W2CoP3 [R-3m] by DFT-r2SCAN => volume 14 Å³/atom
AlOBr [Pmmn] by an optimally tuned hybrid (PBE-based) => tuned share of exact exchange at short range 47.1 %, spread of the Wannier function that it's tuned on 1.65 Å²
TlHClF [Ima2] by DFT-r2SCAN => electronic permittivity by r2SCAN 3.21
CaNb₂O₆ [C2/m] by DFT-PBE (remark: without LO-TO splitting) => highest zone-center phonon 836 cm-1 [measured: CaNb2O6 (Pbcn): highest zone-centre phonon = 904 cm⁻¹ (powder, FT-Raman at room temperature)]
Cr₂Be₃B [P6₃/mmc] by the learned potential PET-OMATPES, at its own relaxed structure and not DFT's => volume in a learned potential, at its own relaxed structure 8.18 Å³ per atom, formation energy in a learned potential, at its own relaxed structures -0.303 eV per atom, energy above rivals in a learned potential, at its own relaxed structures 26 meV per atom
NbBr5 [P-1] by DFT-HSE06 => computed band gap 2.4 eV [measured: NbBr5 (phase not stated): band gap = 2.0 eV]
příbramite (CuSbSe₂) [Pnma] by DFT-HSE06 => computed band gap 1.2 eV [measured: band gap = 1.09 eV]
BaInGe [P3m1] by DFT-r2SCAN => magnetic moment 0.0 μB/atom
Sr(SCN)₂ [C2/m] by r²SCAN+rVV10 => density 2.49 g/cm³, energy above competing phases 189 meV/atom, cohesive energy 5.27 eV/atom
ZrTi₂O₂ [Cmmm] by DFT-r2SCAN => density 5.94 g/cm³, energy above competing phases 35 meV/atom, cohesive energy 6.47 eV/atom, states at Fermi level 0.33 per eV per atom
AgNdTe₂ [P2₁2₁2], temperature: 300 by Boltzmann equation in PET-OMat, on a structure that the potential relaxed and DFT didn't => mean lattice thermal conductivity at 300 K by the Boltzmann equation in a learned potential 0.56 W/(m K), lattice thermal conductivity in its best direction at 300 K by the Boltzmann equation in a learned potential 0.59 W/(m K), lattice thermal conductivity in its worst direction at 300 K by the Boltzmann equation in a learned potential 0.54 W/(m K), ratio of the best direction's lattice thermal conductivity to the worst's at 300 K by the Boltzmann equation in a learned potential 1.10, mean lattice thermal conductivity with one isotope of each element at 300 K by the Boltzmann equation in a learned potential 0.56 W/(m K), mean width of the phonons, as a share of their frequency, at 300 K by the Boltzmann equation in a learned potential 6.8 %
AuPb₂ [Pa3̄] by DFT-r2SCAN => formation energy 0.0 eV/atom [measured: AuPb2 (I4/mcm): formation enthalpy = -9.61 kJ/mol (at 298 K, by solution calorimetry in liquid lead)]